First-principles data

Crystal, Symmetry, Case, Method, Remark, Result, observed
CdZnSSe, P6_3mc, on the lattice of MgZnSSe, GLLB-SC, -, theoretical minimum direct energy gap 2.492 eV, "Cd0.5Zn0.5S0.5Se0.5 (wurtzite, P63mc): band gap = 2.43 eV (film, 300 K, optical transmission)"
Na3LiH4S4, P1, on the lattice of Na3LiH4Se4, DFT-PBEsol, -, average nearest-neighbour interatomic distance 1.831 Å; d_avg (S site to first-shell neighbours) 1.361 Å, -
Ba3RaPd2O6, C2, -, DFT (r2SCAN), doubtful: the cell and its end members may not have kept one structure, ΔE_mix vs. Immm Ra2PdO3 and Immm Ba2PdO3 2.903 meV per atom, -
SrAlGaB2O7, R3, -, DFT-PBEsol, doubtful, direction-averaged hole mass mh (harmonic mean) 6.272 mₑ, -
BaRh3B2, P6/mmm, +1% biaxial strain in the (0001) plane, SevenNet-0 (machine-learned potential), -, atomic volume 14.7 A^3/atom, -
tungsten hemiboride, I4/mcm, -0.75% biaxial strain in the (110) plane, DFT-PBEsol, -, wavenumber of the lowest-lying optical phonon at the Brillouin zone centre (negative if imaginary) -58.01 cm^-1, -
Al4P3N, Pm-3m, -, DFT-PBEsol, -, mean density of states in a window of roughly ±0.4 eV centred on EF 0.259 states/eV per atom; shear modulus (VRH average) 72.57 GPa; VRH Young's modulus 182.2 GPa; ω_max(Γ) of the simulation cell 411.7 cm^-1; isotropic Poisson ratio (VRH) 0.256; polycrystalline longitudinal sound velocity 8.403 km s⁻¹, -
Li2Al2S3Se, C2, -, DFT-PBEsol, -, ΔEf -1.23 eV atom⁻¹, -
ZrRhPdAg, Pmmm, -, hybrid DFT (HSE06), -, atomic volume 16.2 A^3/atom, -
LaRu2RhB2, Cmmm, -, DFT (r2SCAN), -, e-ph coupling constant 0.502; 300 K electron mean free path 5.473 nm, -
La2PdZnAs2O2, P-4m2, +2.4% biaxial strain in the (110) plane, MACE-MPA-0 (machine-learned potential), -, "energy relative to the unstrained structure 8.565 meV per atom; average in-plane normal stress (+ tensile, − compressive) 2.988 GPa", -
IrAl3, P-3m1, -, DFT (r2SCAN), -, atomic volume 15.1 A^3/atom, -
Fr2K6Te3Se, Fmm2, -, PET-MAD-S 1.6 (machine-learned potential), -, incompressibility 13 GPa, -
WNiP, P-62m, -, DFT-PBEsol, "doubtful: the average over energy may be far from the value at the Fermi level itself, and can even change the other way", mean density of states in a window of roughly ±0.2 eV centred on EF 0.684 states/eV per atom, -
Ba2MnTeO6, Fm-3m, -, TM, not the ground state, net spin moment 0.50 Bohr magnetons per atom, -
ordered Ba0.75Ca0.25Se, P4/mmm, -, DFT (LDA), -, direction-averaged hole mass mh (harmonic mean) 0.457 mₑ, -
Ga3BP4, P-4m2, +1.5% biaxial strain in the (001) plane, OFR2, -, "energy relative to the unstrained structure 4.297 meV per atom; average in-plane normal stress (+ tensile, − compressive) 2.366 GPa", -
AgSi, Immm, -, DFT (r2SCAN), -, atomic volume 17.9 A^3/atom, -
MgScNi, I4mm, -, optPBE-vdW, -, atomic volume 18.1 A^3/atom, -
C6Br4O6Ru2, C2/m, -, rVV10, without LO-TO splitting, maximum zone-center phonon frequency (no LO-TO splitting) 2083 cm^-1, -
RuRh3Ga4, P4/mmm, -, DFT (r2SCAN), -, mass density 10.59 g/cm^3; average nearest-neighbour interatomic distance 2.576 Å; a 3.005 Å; length of lattice vector c 11.96 Å; d_avg (Ga site to first-shell neighbours) 2.704 Å, -
In2TiAlSb2P2, P1, -, PET-OMat-S (machine-learned potential), -, atomic volume 28.3 A^3/atom, -
Ca4PBr5, C2/m, -, DFT-PBEsol, -, ΔEf -2.00 eV atom⁻¹, -
L12 Pt3In, Pm-3m, +1.5% uniaxial strain along [111], DFT (r2SCAN), -, a 4.022 Å; mass density 17.87 g/cm^3; average nearest-neighbour interatomic distance 2.825 Å; smallest first-neighbour distance of indium 2.825 Å; maximum first-shell In–neighbour separation r_max 2.863 Å; average transverse strain -0.458 %, "unstrained Pt3In (Pm-3m): a = 3.988 Å (diffraction); unstrained Pt3In (yixunite, Pm-3m): density = 18.33 g/cm³"